crystal; space group; case; method; remark; result; experiment
intermetallic InAl; Fd-3m; -; r²SCAN; -; average DOS within approximately ±0.2 eV of the Fermi level 0.447 states/eV per atom; -
TaMoCAs; P3m1; -; GGA-PBEsol; -; "C13 173.3 GPa; C33 503.3 GPa; C44 210.1 GPa; orientationally averaged unscreened plasma frequency 3.002 eV; in-plane Drude plasma frequency 2.714 eV; intraband plasma energy for polarisation parallel to the c axis 3.509 eV"; -
hexagonal Li3Sb; P6_3/mmc; -; GGA-PBEsol; -; CBM effective mass 0.27 m_e; -
cubic ZrN; -; at p = 5 GPa; PET-OMAD-S (machine-learned potential); -; "polycrystalline shear modulus in the Voigt-Reuss-Hill approximation 143.4 GPa; E_Hill 364.9 GPa; C11 583.5 GPa; C12 107.9 GPa; C44 101.0 GPa; Poisson's ratio (Hill) 0.272"; "ZrN (Fm-3m) at ambient pressure: C11 471 GPa (295 K, neutron scattering), Poisson's ratio 0.25; ZrN (NaCl type, Fm-3m) at ambient pressure: shear modulus 159 GPa; ZrN (fcc, Fm-3m) at ambient pressure: Young's modulus 510 GPa; ZrN (rock salt, Fm-3m) at ambient pressure: C12 88 GPa, C44 138 GPa"
anti-CdI2-type Ta2C; -; (0001) biaxial strain, ε∥ = -3.6%, ε⊥ = 0; GGA-PBEsol; doubtful; mean magnitude of the group velocity on the Fermi surface 3.928 10⁵ m/s; -
sodium indium oxide (NaInO2); R-3m; -; GGA-PBEsol; doubtful; direction-averaged hole mass mh (harmonic mean) 1.444 m_e; -
B3 ZnO; -; biaxial ε∥ = +2.25%, (001) plane; HSE; -; calculated smallest direct gap 2.285 eV; unstrained ZnO (zinc blende, F-43m): band gap 3.27 eV
calcium ruthenium phosphide (CaRu2P2); I4/mmm; at the lattice parameters of CaNi2P2; GGA-PBEsol; -; electron-phonon resistivity at 300 K 10.4 μΩ-cm; -
rock-salt BaS; Fm-3m; +1.5% biaxial strain in the (111) plane, other dimensions held; GW (G0W0@PBE); -; calculated smallest direct gap 3.652 eV; unstrained BaS (NaCl structure, Fm-3m): smallest direct gap 3.94 eV (2 K, at X)
Sr2PI; R-3m; -; GGA-PBEsol; -; calculated band gap Eg 1.44 eV; -
strontiofluorite (SrF2); -; -; GW (G0W0@PBE); -; calculated band gap Eg 10.18 eV; -
L10 PtZn; P4/mmm; -; PET-OMAD-S (machine-learned potential); without LO-TO splitting; ω_max(Γ) 201 cm-1; -
MgZn3Te4; I-42m; -; GGA-PBEsol; -; E_form -0.49 eV per atom; -
beryllium hydride (BeH2); P4_2/mnm; -; PET-OMAD-S (machine-learned potential); -; "C11 100.2 GPa; C12 101.7 GPa; C13 56.32 GPa; C33 228.5 GPa; C44 50.92 GPa"; -
CdI2-type PdTe2; -; biaxial ε∥ = -1.2%, (0001) plane; GGA-PBEsol; -; "lowest Γ-point phonon frequency excluding acoustic modes (imaginary reported as negative) 83.56 cm-1; e-ph resistivity at room temperature (I ∥ ab) 16.89 μΩ-cm; phonon-limited resistivity along the c axis at room temperature 19.75 μΩ-cm; electron-phonon mass enhancement parameter λ 0.535; electron MFP at room temperature 8.094 nm"; "unstrained PdTe2 (P-3m1): resistivity 23 μΩ cm (single crystal, 295 K, electrical transport), electron–phonon coupling constant 0.59 (polycrystal, by McMillan's formula, McMillan formula with mu* = 0.13); unstrained PdTe2 (hexagonal layered P-3m1): resistivity 24 μΩ cm (single crystal, in the basal plane, 300 K, four-probe electrical resistivity)"
B2AlP2Sb; P3m1; -; GGA-PBEsol; -; volume per atom 16.6 Å³/atom; -
rock-salt MgSe; Fm-3m; -; GGA-PBEsol; -; bulk modulus 65 GPa; bulk modulus 62.8 GPa (powder, energy-dispersive X-ray diffraction under pressure)
AlB2-type TiB2; P6/mmm; (0001) biaxial strain, ε∥ = +2%, ε⊥ = 0; GGA-PBEsol; -; "average DOS within approximately ±0.2 eV of the Fermi level 0.130 states/eV per atom; orientationally averaged unscreened plasma frequency 3.279 eV; in-plane Drude plasma frequency 3.305 eV; intraband plasma energy for polarisation parallel to the c axis 3.228 eV; directionally averaged resistivity–mean free path product 26.45 10⁻¹⁶ Ω m²; ρλ figure of merit for basal-plane transport 26.12 10⁻¹⁶ Ω m²"; -
cesium potassium hydride (CsK3H4); Pm-3m; -; GGA-PBEsol; -; volume per atom 24.9 Å³/atom; -
Os; P63/mmc; at 4.5 GPa; GGA-PBEsol; -; "unit cell dimension a 2.719 Å; c 4.297 Å; crystal density 22.97 g/cm^3; ⟨dNN⟩ 2.661 Å; shortest Os nearest-neighbour distance 2.661 Å; maximum first-shell bond length around osmium 2.719 Å"; Os (hcp, P63/mmc) at ambient pressure: a = 2.735, c = 4.319 Å (298 K), density 22.57 g/cm³ (293 K)
β-cristobalite-type GeO2; I-42d; -; GGA-PBEsol; -; bulk modulus 27 GPa; GeO2 (rutile, P42/mnm): bulk modulus 265 GPa
zinc-blende GaAs; F-43m; +1.2% biaxial strain in the (001) plane; r²SCAN; -; calculated band gap Eg 0.76 eV; unstrained GaAs (zincblende, F-43m): band gap 1.4 eV
intermetallic LiIrIn2; Fm-3m; -; GGA-PBEsol; -; "C44 76.90 GPa; Poisson's ratio (Hill) 0.336; longitudinal acoustic velocity (polycrystalline average) 4.078 km s⁻¹; transverse wave speed cT in a polycrystalline solid 2.026 km s⁻¹; Debye temperature derived from elastic moduli 264.6 K"; -
B3 AlP; -; -; DFT-LDA; -; volume per atom 20.1 Å³/atom; -